DFT results

According to LDA, Ru2CoNiSi8 (C2/m, no. 12) has a density of states within about 0.4 eV of the Fermi energy of 0.242 states/eV per atom. At the PET-OMAD-S (machine-learned potential) level, 4H-SiC (P63mc) (started as P63mc (form 1)) shows a ΔEf of -0.27 eV atom⁻¹. In experiments on it, the formation enthalpy is -66.6 kJ/mol (4H). At the PW91 level, Pb3CGe2 (P3m1, no. 156) shows a ΔEf of 0.77 eV atom⁻¹. At the GGA-PBEsol level, wurtzite beryllium monosulfide (P63mc, no. 186) shows a lowest zone-center optical phonon frequency (negative if imaginary) of 156.8 cm^-1 and an ε∞ (isotropic average) of 5.407. According to GGA-PBE, SnSi2O6 (C222, no. 21) has an electron effective mass m* of 0.63 mₑ. At the GGA-PBEsol level, magnetite (Fe3O4) (Fd-3m) (+1.6% biaxial strain in the (001) plane, other dimensions held) shows a density of states within about 0.4 eV of the Fermi energy of 0.461 states/eV per atom, a maximum local spin moment of 3.392 μ_B, an E(ε) − E(0) of 6.386 meV per atom and a mean biaxial stress (tension positive) of 6.073 GPa. As measured, unstrained Fe3O4 (Fd-3m) has an ordered moment of 3.82 μB (single crystal, for Fe, 298 K, A (tetrahedral) site, 1.2% Ti, room temperature uncertain). According to MACE-MPA-0+D3(BJ) (machine-learned potential), PbSi7C8 (P3m1) (at 16 GPa) has a volume per atom of 10.5 Å^3/atom. At the PET-OMAD-S (machine-learned potential) level, SnGeSiN4 (Pm) (+1.5% biaxial strain in the (100) plane) shows an E(ε) − E(0) of 5.054 meV per atom and a mean biaxial stress (tension positive) of 4.133 GPa. According to GGA-PBEsol, In4Al2As3Sb3 (P3m1, no. 156) (under uniaxial strain of -0.8% in the [11-20] direction) has a volume per atom of 29.5 Å^3/atom. At the SevenNet-0+D3(BJ) (machine-learned potential) level, BiSbSeTe2 (P21/m, no. 11) shows a lowest zone-center optical phonon frequency (negative if imaginary) of 30.01 cm^-1. According to GGA-PBE, W2MoC2Si (Amm2, no. 38) (under +6.75% shear between [001] and [010]) has a density of states within about 0.2 eV of the Fermi energy of 0.442 states/eV per atom, an E(ε) − E(0) of 10.62 meV per atom and a τ of 4.338 GPa. According to LAK, Ba2Hf2Se3Te3 (P-6m2, no. 187) (under 2 GPa) has a density of states within about 0.2 eV of the Fermi energy of 0.193 states/eV per atom. At the PET-OMat-S (machine-learned potential) level, Ge3SeTe2 (C2/m, no. 12) (remark: without LO-TO splitting) shows a maximum zone-center phonon frequency (no LO-TO splitting) of 158 cm^-1. According to GGA-PBEsol, MoCSi (I4mm, no. 107) (+1.6% biaxial strain parallel to (001), zero out-of-plane strain) has a density of states within about 0.2 eV of the Fermi energy of 0.433 states/eV per atom, an average Fermi velocity of 4.415 10⁵ m/s, an E(ε) − E(0) of 6.536 meV per atom and a mean biaxial stress (tension positive) of 5.752 GPa. According to GGA-PBEsol, indium monobismuthide (P4/nmm, no. 129) (under uniaxial strain of -1.2% in the [001] direction) has a volume per atom of 29.1 Å^3/atom. As measured, unstrained InBi (P4/nmm) has a volume of 29.88 Å³/atom (diffraction). According to PET-OMat-S (machine-learned potential), PtAl4 (Ccce, no. 68) (remark: without LO-TO splitting) has a maximum zone-center phonon frequency (no LO-TO splitting) of 339 cm^-1. According to PET-OMat-S (machine-learned potential), In3PAsSb (P3m1, no. 156) has a lowest zone-center optical phonon frequency (negative if imaginary) of 30.93 cm^-1. According to GGA-PBEsol, vacancy-ordered double perovskite caesium hexachloroplatinate (Fm-3m, no. 225) ((001)-plane biaxial strain: +0.75%) has a volume per atom of 29.7 Å^3/atom. In experiments on unstrained Cs2PtCl6 (Fm-3m), the volume is 29.35 Å³/atom (diffraction). At the RPBE level, Mg2CdHgTe4 (Cm, no. 8) ((001)-plane biaxial strain: +0.75%) shows a volume per atom of 37.3 Å^3/atom. According to PBE+U, EuNi4P2 (P42/mnm, no. 136) has a maximum local spin moment of 6.620 μ_B. At the vdW-DF2 level, W2SO9 (Cmmm, no. 65) (remark: doubtful: it includes the strain energy of another functional's geometry) shows a ΔEf of -1.49 eV atom⁻¹. At the GFN1-xTB (tight binding) level, Ge5Sn7 (P3m1, no. 156) shows a volume per atom of 29.6 Å^3/atom. At the GGA-PBEsol level, HfMo2Cr (P2/m) shows a minimum first-shell coordination distance d_min of Mo of 2.632 angstrom and a distance from Mo to its farthest first-shell neighbor of 3.289 angstrom. At the PBE0@PBE level, NaCl-type rubidium iodide (under 3 GPa) shows a theoretical minimum direct band gap of 5.939 eV. In experiments on RbI (rocksalt, Fm-3m) at ambient pressure, the band gap is 6.1 eV.